With PBEsol, we obtain for HfGe (space group Fm$\bar{3}$m, no. 225) (compare: mixture) a band gap in PBEsol of 0.00 eV. Experiment gives HfGe (Pnma) a band gap of 0 eV (metallic, no gap).
Calculations on Ca$_{2}$LaGa$_{3}$ZrSi$_{2}$O$_{14}$ (space group C2, no. 5) with HSE06, of the electrons alone, at long wavelengths yield a birefringence of 0.041 and a refractive index of 1.791.
Calculations on La$_{16}$Ni$_{8}$O$_{33}$ (space group I$\bar{4}$, no. 82) with r2SCAN yield a theoretical band gap of 0.0 eV.
Calculations on AgGeH$_{2}$SI$_{3}$ (space group Cc, no. 9) with HSE06 yield a theoretical least direct gap of 2.41 eV and a density of 3.83 g/cm³.
With r2SCAN+rVV10, we obtain for the (010) surface of Ag4Hg3Sn2Se9 (space group P1) (remark: perhaps lowered by a distortion) a surface energy of 0.4 J/m2.
Calculations on KAlTe2 (space group C2/c) with r2SCAN+rVV10 yield a bulk modulus of 23 GPa.
Calculations on Fe$_{8}$SnSe$_{18}$ (space group P$\bar{1}$, no. 2) with HSE06 yield a theoretical least direct gap of 0.83 eV.
Calculations on Sc7Ta2N7 (space group R3m) with r2SCAN yield a density of 6.50 g/cm³, an energy above competing phases of 73 meV/atom, a cohesive energy of 6.69 eV/atom and a states at Fermi level of 0.19 per eV per atom.
Calculations on Mg$_{17}$Ni$_{18}$RhO$_{36}$ (space group P$\bar{1}$, no. 2) with r2SCAN+U yield a shear modulus of 117 GPa and a Young's modulus of 292 GPa.
With r2SCAN+rVV10, we obtain for Pd4InAl (space group Pmc21) a formation energy of -0.7 eV/atom.
Calculations on Li$_{12}$Ag$_{12}$Cu$_{10}$Te$_{3}$I$_{32}$ (space group P2, no. 3) with r2SCAN+rVV10 (remark: the magnetic order is undecided) yield a largest atomic moment of 0.06 μB, a magnetisation of 0.00 T, a size of the spin polarisation at Fermi level of 9 % and a lead of parallel spins over the best other order of 0.0 meV per magnetic atom.
With r2SCAN+rVV10, we obtain for zinc metaborate (space group I-4, no. 82) an energy above competing phases of 28 meV/atom.
With r2SCAN+rVV10, we obtain for a (001)-oriented surface of K$_{2}$Pt$_{3}$Ge$_{4}$ (space group I4/mmm, no. 139) a surface energy of 0.3 J/m2.
Calculations on ordered RbGa$_{0.5}$Al$_{0.5}$F$_{3}$ (space group Fm$\bar{3}$m, no. 225) with HSE06 yield a theoretical band gap of 5.9 eV.
Calculations on a (10$\bar{1}$4)-oriented surface of RbThS$_{2}$ (space group R$\bar{3}$m, no. 166) with r2SCAN yield a surface energy of 0.4 J/m2.
With r2SCAN, we obtain for CaYAlO$_{4}$ (space group Pnma, no. 62) a density of 3.82 g/cm³, an energy above competing phases of 0 meV/atom and a cohesive energy of 6.54 eV/atom.